Within DFT-HSE06, TaCs2OBr5 (space group I4mm) (at a pressure of 1.5 GPa) is found to have a calculated lowest direct band-gap energy E_dir of 3.040 eV.
Within GW (G0W0@PBE), InAl5P2As4 (space group P3m1) (ε_[1-100] = +2%, uniaxial) is found to have a calculated bandgap of 1.30 eV.
Within DFT-PBEsol, Pt4FeMn3 (space group P4/mmm) (remark: not the ground state) is found to have a cell volume per atom of 14.1 Å³ per atom.
Within MACE-MPA-0 (machine-learned potential), rosiaite (lead metaantimonate) (-4.5% (0001) biaxial strain) is found to have a cell volume per atom of 14.5 Å³ per atom. In experiments on unstrained PbSb2O6 (P-31m), the volume is 14.49 Å³/atom (diffraction).
Within HSE06+D3(BJ), SnF2O3S2 (space group P3_121) (remark: doubtful: it includes the strain energy of another functional's geometry) is found to have a formation energy of -1.20 eV/atom.
AlV4B5 (space group Amm2) (at a pressure of 3 GPa) was studied in DFT-PBEsol, where its calculated bandgap equals 0.00 eV.
OsO2F4 (space group P61) (+1.5% biaxial strain in the (0001) plane) was studied in r2SCAN+rVV10+SOC, where its calculated lowest direct band-gap energy E_dir equals 2.343 eV.
KScRu2O6 (space group P4/mmm) (at 12 GPa) was studied in r2SCAN+rVV10, where its density of states within about 0.2 eV of the Fermi energy equals 0.498 states/eV per atom.